{"compound": "TiNbSi4", "space_group": "C2/m", "system": "(100)-oriented surface, 6.8 Å thin film", "method": "HSE06", "calculated band gap [eV]": 0.00}
{"compound": "LiAlSe2", "space_group": "Pna21", "method": "MGGAC", "calculated band gap [eV]": 4.64, "measured": "band gap 3.6 eV (powder, optical band gap)"}
{"compound": "ZnSnSbBi", "system": "(11-20)-oriented film, film thickness ~9 Å, plane indexed on the ordered lattice, P replacing the outermost Bi atoms", "method": "HSE06", "calculated band gap [eV]": 0.63}
{"compound": "BaAl4O7", "space_group": "P63/m", "method": "TPSS", "calculated band gap [eV]": 5.11}
{"compound": "Cr2MnZnF8", "space_group": "C2/m", "system": "(100)-oriented surface, 6.8 Å thin film", "method": "HISS", "remark": "not the ground state", "calculated band gap [eV]": 2.59}
{"compound": "EuIrSn2", "space_group": "Cmcm", "system": "(001)-oriented surface, 11.2 Å thin film", "method": "HISS", "calculated band gap [eV]": 0.00}
{"compound": "WReS3Se", "space_group": "Cm", "system": "sheet, 3 layers", "method": "HSE06+D3(BJ)", "calculated band gap [eV]": 0.00}
{"compound": "W2Mo8Cr", "space_group": "C2/m", "method": "HSE06", "calculated band gap [eV]": 0.00}
{"compound": "Sc2S3", "space_group": "Fddd", "system": "(010)-oriented surface, 7.7 Å thin film", "method": "HISS", "calculated band gap [eV]": 2.63, "measured": "bulk Sc2S3 (Fddd): band gap 2.8 eV"}
{"compound": "V2Se3", "space_group": "Cm", "system": "(010)-oriented surface, 20.6 Å thin film", "method": "PBEsol", "calculated band gap [eV]": 0.00}
{"compound": "Pt4Sn3GeSe4", "space_group": "P1", "method": "rMS-RPBEl", "calculated band gap [eV]": 0.22}
{"compound": "rock-salt UN", "method": "HSE06", "calculated band gap [eV]": 0.00, "measured": "band gap 0 eV (a metal, no gap)"}